DFT results

Compound; Space group; Case; Functional; Remark; Result; lab value
KCuC2; P42/mmc, #131; substitutional rubidium impurity at the potassium site, 1 in 8; GGA-PBEsol; -; "computed widest gap in the density of states around EF 1.786 eV; computed E_LUMO − E_HOMO 1.786 eV"; -
indium fluoride (In₂F₃); P-1; -; PBEsol0; -; "computed widest gap in the density of states around EF 1.785 eV; computed E_LUMO − E_HOMO 1.785 eV"; -
Ba₂BiSbO₆; R-3; -; TM; -; "computed widest gap in the density of states around EF 2.030 eV; computed E_LUMO − E_HOMO 2.030 eV"; -
CdTiTeO₆; P312; neutral Cuᵢ, periodic cell with 27 atoms; r²SCAN+rVV10; -; "computed widest gap in the density of states around EF 0.443 eV; computed E_LUMO − E_HOMO 0.000 eV"; -
Na3Mg2BiO6; C2/m; Ca substituting for Na (site 1 of 2), 1 in 12; HSE; doubtful; computed widest gap in the density of states around EF 3.300 eV; -
MgC2; P42/mnm; Zr substituting for Mg, 1 in 16; HSE; -; "computed widest gap in the density of states around EF 2.616 eV; computed E_LUMO − E_HOMO 0.815 eV"; -
Mg3Pb4S3Se4; R3m; neutral Pb vacancy (site 1 of 4), 42-atom cell; HSE; -; "computed widest gap in the density of states around EF 1.011 eV; computed E_LUMO − E_HOMO 0.000 eV"; -
scheelite-type zirconium silicate; -; -; DSH; -; "computed widest gap in the density of states around EF 7.304 eV; computed E_LUMO − E_HOMO 7.304 eV"; ZrSiO4 (phase not stated): band gap 6.5 eV
wurtzite-stannite Cu₂CdSiS₄; -; Au_Cd, 1-in-4 replacement; r²SCAN+D3(BJ)-ATM; -; "computed widest gap in the density of states around EF 1.514 eV; computed E_LUMO − E_HOMO 0.000 eV"; undoped Cu2CdSiS4 (wurtz-stannite, Pmn21): band gap 2.45 eV (300 K, indirect)
SrYAgSTe₂; Cmcm; neutral Ag_Y, periodic cell with 36 atoms; r²SCAN; -; "computed widest gap in the density of states around EF 1.139 eV; computed E_LUMO − E_HOMO 0.000 eV"; -
TiPt3SSe7; Cm; -; HSE06+D3(BJ); -; "computed widest gap in the density of states around EF 0.313 eV; computed E_LUMO − E_HOMO 0.313 eV"; -
Hg₂SnSiP₄; I-4; As_P, 1-in-16 replacement; HLE16; -; "computed widest gap in the density of states around EF 0.656 eV; computed E_LUMO − E_HOMO 0.656 eV"; -
lanthanum yttrium scandium oxide (LaY₂Sc₃O₉); P1; Hf_Y (site 1 of 2), 1-in-4 replacement; HSE; -; "computed widest gap in the density of states around EF 4.414 eV; computed E_LUMO − E_HOMO 0.000 eV"; -
AsOF; P2₁/c; -; HSE06+D3; -; "computed widest gap in the density of states around EF 5.417 eV; computed E_LUMO − E_HOMO 5.417 eV"; -
rubidium sodium mercury bromide (RbNaHg₂Br₆); R-3; In_Hg, 1-in-8 replacement; PBEsol+D3(BJ); -; "computed widest gap in the density of states around EF 2.114 eV; computed E_LUMO − E_HOMO 0.000 eV"; -
Y₂CN₂O₂; P6₃/mmc; -; RS-DDH; -; "computed widest gap in the density of states around EF 6.023 eV; computed E_LUMO − E_HOMO 6.023 eV"; -
cesium antimonide (Cs₂Sb); Pnma; neutral V_Cs (11-fold site), periodic cell with 48 atoms; revPBE0; -; "computed widest gap in the density of states around EF 0.683 eV; net μ_spin per cell 1 μB"; -
ZnO; F-43m; H substituting for O, 12.5% H; GGA-PBEsol; -; "computed widest gap in the density of states around EF 1.558 eV; computed E_LUMO − E_HOMO 0.000 eV"; undoped ZnO (zinc blende, F-43m): band gap 3.27 eV
strontium calcium hafnium oxide (Sr₃CaHf₄O₁₂); Pm; -; HSE; -; "computed widest gap in the density of states around EF 5.912 eV; computed E_LUMO − E_HOMO 5.912 eV"; -
Cs₂PdI₂Cl₄; I4/mmm; Rb_Cs, 1-in-8 replacement; GGA-PBEsol; -; "computed widest gap in the density of states around EF 0.578 eV; computed E_LUMO − E_HOMO 0.578 eV"; -
Tl2PtCl4Br2; I4/mmm; Bi substituting for Pt, 1 in 4; OFR2; -; "computed widest gap in the density of states around EF 1.237 eV; computed E_LUMO − E_HOMO 0.000 eV"; -
double perovskite lanthanum zinc titanate; -; Se_O (site 3 of 3), 1-in-24 replacement; r²SCAN+rVV10; -; "computed widest gap in the density of states around EF 2.856 eV; computed E_LUMO − E_HOMO 2.856 eV"; undoped La2ZnTiO6 (P21/c): band gap 3.9 eV (powder, diffuse reflectance)
lanthanum copper tin selenide (La₃CuSnSe₇); P6₃; -; r²SCAN; -; "computed widest gap in the density of states around EF 1.596 eV; computed E_LUMO − E_HOMO 1.596 eV"; -
In₃AlAs₃Sb; Pmm2; -; r²SCAN+D4; -; "computed widest gap in the density of states around EF 0.475 eV; computed E_LUMO − E_HOMO 0.475 eV"; -
Ga6Al2P5Sb3; R3m; -; HSE; -; "computed widest gap in the density of states around EF 0.310 eV; computed E_LUMO − E_HOMO 0.310 eV"; -
beryllium zinc sulfide (BeZnS₂); I-42d; neutral V_Be, periodic cell with 32 atoms; HSE; doubtful: a hybrid seldom loses a moment, so this one has probably kept a false state from its start; "computed widest gap in the density of states around EF 3.821 eV; computed E_LUMO − E_HOMO 0.000 eV; net μ_spin per cell 0.000 μB; maximum local spin moment 0.000 μB"; -
WZ gallium arsenide; -; -; r²SCAN+rVV10; -; "computed widest gap in the density of states around EF 0.952 eV; computed E_LUMO − E_HOMO 0.952 eV"; GaAs (cubic, F-43m): band gap 1.42 eV (direct)
Na₂BaSiSe₄; I-42m; neutral Se_Si, periodic cell with 32 atoms; evGW@r²SCAN; -; "computed widest gap in the density of states around EF 2.614 eV; computed E_LUMO − E_HOMO 2.614 eV"; -
SnGe3O8; Pmmm; Si substituting for Ge (site 3 of 3), 1 in 9; HSE; -; "computed widest gap in the density of states around EF 3.287 eV; computed E_LUMO − E_HOMO 3.287 eV"; -
Bi4As2S3; P-3m1; neutral As-on-S antisite (6-fold site), 36-atom cell; HSE06+D3(BJ); -; "computed widest gap in the density of states around EF 0.795 eV; computed E_LUMO − E_HOMO 0.000 eV"; -
cadmium diarsenide; I4₁22; Na_Cd, 1-in-8 replacement; HSE; -; "computed widest gap in the density of states around EF 1.018 eV; computed E_LUMO − E_HOMO 0.000 eV"; undoped CdAs2 (I4122): band gap 1.0 eV (approximate value, crystalline)
MoSTe; Pnma; -; HSE06+D3(BJ); -; "computed widest gap in the density of states around EF 1.076 eV; computed E_LUMO − E_HOMO 1.076 eV"; -